First-principles data

A Cd substitutional on Sb (Cd(Sb)) (5-fold site) in SrCu2Sb2 [Cmme] (1/12 substitution) was studied in DFT-PBEsol (remark: doubtful), where its density of electronic states g(E) within roughly 0.4 eV on either side of the Fermi level equals 0.251 states/eV per atom.
A neutral vacant Mo site (Va(Mo)) (site 1 of 2) in MoN [P63/mmc] (32-atom simulation cell) was studied in LAK, where its density of electronic states g(E) within roughly 0.4 eV on either side of the Fermi level equals 0.371 states/eV per atom.
Within PW91, neutral C on the Si site (C(Si)) in Si4Ge3C [P-43m] (32-atom simulation cell) is found to have a density of electronic states g(E) within roughly 0.4 eV on either side of the Fermi level of 0.112 states/eV per atom.
Within DFT-PBEsol, TiZr2NbO8 [Pmmm] (remark: doubtful) is found to have a density of electronic states g(E) within roughly 0.4 eV on either side of the Fermi level of 0.303 states/eV per atom and an electron spin polarization in an energy window around E_F of 25.27 %.
Within DFT-PBE, a N substitutional on O (N(O)) (next to 1 Nb and 1 Ti) in Pb2TiNbO6 [P4/mmm] (1/18 substitution) (remark: doubtful: the average over energy may be far from the value at the Fermi level itself, and can even change the other way) is found to have a density of electronic states g(E) within roughly 0.4 eV on either side of the Fermi level of 0.192 states/eV per atom.
A neutral Pb-on-Ag antisite (6-fold site) in Ag5Pb2O6 [P-31m] (26-atom cell) was studied in DFT (LDA), where its density of electronic states g(E) within roughly 0.4 eV on either side of the Fermi level equals 0.191 states/eV per atom.
ordered Sn0.25Si0.25Ge0.5 [P-4m2] was studied in DFT-PBE, where its density of electronic states g(E) within roughly 0.4 eV on either side of the Fermi level equals 0.059 states/eV per atom and its mixing energy relative to SiGe and SnGe in the F-43m structure equals 48.85 meV/atom.
Within TPSS, PtPBr [P3m1] is found to have a density of electronic states g(E) within roughly 0.4 eV on either side of the Fermi level of 0.148 states/eV per atom.
PdTiMoS6 [Cm] was studied in PBE+D3(BJ), where its density of electronic states g(E) within roughly 0.4 eV on either side of the Fermi level equals 0.241 states/eV per atom.
Mn3Sn [P63/mmc] was studied in vdW-DF2, where its density of electronic states g(E) within roughly 0.4 eV on either side of the Fermi level equals 1.021 states/eV per atom, its electron spin polarization in an energy window around E_F equals 22.17 % and its highest spin magnetic moment among all atomic sites equals 1.704 μB. Experiment gives it an ordered moment of 3 μB (for Mn, by neutron diffraction).
hexagonal ReB2 [P63/mmc] was studied in DFT-PBEsol, where its density of electronic states g(E) within roughly 0.4 eV on either side of the Fermi level equals 0.221 states/eV per atom.
B2 NiAl [Pm-3m] was studied in DFT (LDA), where its density of electronic states g(E) within roughly 0.4 eV on either side of the Fermi level equals 0.400 states/eV per atom.
Within vdW-DF-cx, F substituting for O (5-fold site) in CaIrO3 [Cmcm] (1 in 18) is found to have a density of electronic states g(E) within roughly 0.4 eV on either side of the Fermi level of 0.475 states/eV per atom, an electron spin polarization in an energy window around E_F of -5.75 %, a total magnetization of the cell of 2.132 μB and a highest spin magnetic moment among all atomic sites of 0.245 μB.
A neutral vacant Ru site (Va(Ru)) in LaRu2Si2 [I4/mmm] (25-atom simulation cell) was studied in rev-vdW-DF2, where its density of electronic states g(E) within roughly 0.4 eV on either side of the Fermi level equals 0.547 states/eV per atom.
Ti3Al5 [Pmmm] was studied in DFT-PBE, where its density of electronic states g(E) within roughly 0.4 eV on either side of the Fermi level equals 0.596 states/eV per atom.
Within DFT-PBEsol, ordered GaAs0.5Sb0.5 [R3m] is found to have a density of electronic states g(E) within roughly 0.4 eV on either side of the Fermi level of 0.050 states/eV per atom.
Within TPSS, a neutral Hg vacancy in PtHg4 [Im-3m] (25-atom cell) is found to have a density of electronic states g(E) within roughly 0.4 eV on either side of the Fermi level of 0.266 states/eV per atom.
Within DFT-PBE, a neutral O vacancy in Zr3O [P6322] (24-atom cell) is found to have a density of electronic states g(E) within roughly 0.4 eV on either side of the Fermi level of 0.734 states/eV per atom.
CSi7 [Amm2] was studied in DFT (LDA), where its density of electronic states g(E) within roughly 0.4 eV on either side of the Fermi level equals 0.106 states/eV per atom.
Within DFT-PBEsol, an Al substitutional on Si (Al(Si)) in α-ZrSi [Pnma] (-1.6% equibiaxial strain parallel to (001), Al doping level 6.25%) is found to have a density of electronic states g(E) within roughly 0.4 eV on either side of the Fermi level of 0.311 states/eV per atom.
Within DFT (LDA), Mo3ReS4Te4 [Pm] is found to have a density of electronic states g(E) within roughly 0.4 eV on either side of the Fermi level of 0.248 states/eV per atom.
A15 Zr3Sn [Pm-3n] was studied in WC, where its density of electronic states g(E) within roughly 0.4 eV on either side of the Fermi level equals 1.250 states/eV per atom.
Within PW91, ScTaRu2Si2 [Pmn21] is found to have a density of electronic states g(E) within roughly 0.4 eV on either side of the Fermi level of 0.521 states/eV per atom.
Within MS2, TaSiC2 [R3m] is found to have a density of electronic states g(E) within roughly 0.4 eV on either side of the Fermi level of 0.338 states/eV per atom.